Q: What does RPA@PBEsol give for In$_3$Co$_2$ (P$\bar{3}$m1, no. 164) (remark: doubtful: it includes the strain energy of another functional's geometry)?
A: The ΔE$_f$ is 0.04 eV/atom.

Task: estimate the r²SCAN result for silicon-III (at 3 GPa) (remark: without LO-TO splitting).
Answer: highest optical phonon frequency at Γ 478 cm^-1
In experiments on Si (Fd-3m) at ambient pressure, the highest zone-centre phonon is 520 cm⁻¹ (Raman scattering).

Q: What does PBEsol0 give for Pb$_3$Mg$_2$S$_5$ (R$\bar{3}$m, no. 166) (+1% uniaxial strain along [1-100])?
A: The cell volume per atom is 22.3 Å³ per atom.

Q: What does r²SCAN give for Ag2RhCu (P4mm) (on the lattice of Ir2RhCu)?
A: The near-Fermi-level density of states (DOS, window half-width ≈ 0.2 eV) is 0.862 states/eV per atom, the average band velocity magnitude at E$_F$ is 3.506 10⁵ m/s, the direction-averaged Drude plasma frequency is 5.394 eV, the ω$_p$ (basal plane) is 5.839 eV, the free-carrier plasma energy in the c direction is 4.368 eV and the mean ρ$_0$ × λ over crystal directions is 8.824 10⁻¹⁶ Ω m².

Task: estimate the r²SCAN result for Al$_3$Pt$_2$Pd (P4/mmm, no. 123) (on the lattice of PdNi2Al3).
Answer: near-Fermi-level density of states (DOS, window half-width ≈ 0.2 eV) 0.280 states/eV per atom, direction-averaged Drude plasma frequency 7.932 eV, ω$_p$ (basal plane) 8.187 eV, free-carrier plasma energy in the c direction 7.396 eV, mean ρ$_0$ × λ over crystal directions 8.348 10⁻¹⁶ Ω m² and (ρλ)_ab 7.598 10⁻¹⁶ Ω m²

Task: estimate the r²SCAN result for corundum-type vanadium(III) oxide (-3.6% biaxial strain in the (10-10) plane, other dimensions held).
Answer: calculated band gap 0.00 eV
As measured, unstrained V2O3 (monoclinic, antiferromagnetic insulator, C2/c) has a band gap of 0.75 eV (single crystal, optical conductivity).

Q: What does PET-MAD-S 1.6 (machine-learned potential) give for Pb$_4$GeSn$_3$ (Cmm2, no. 35) (+2.4% uniaxial strain along [001])?
A: The E(ε) − E(0) is 1.916 meV atom⁻¹ and the longitudinal stress in uniaxial tension (+) or compression (−) is 0.721 GPa.

Q: What does HSE06 give for TiSnO4 (I41/amd)?
A: The calculated direct gap E$_g$,dir is 4.599 eV.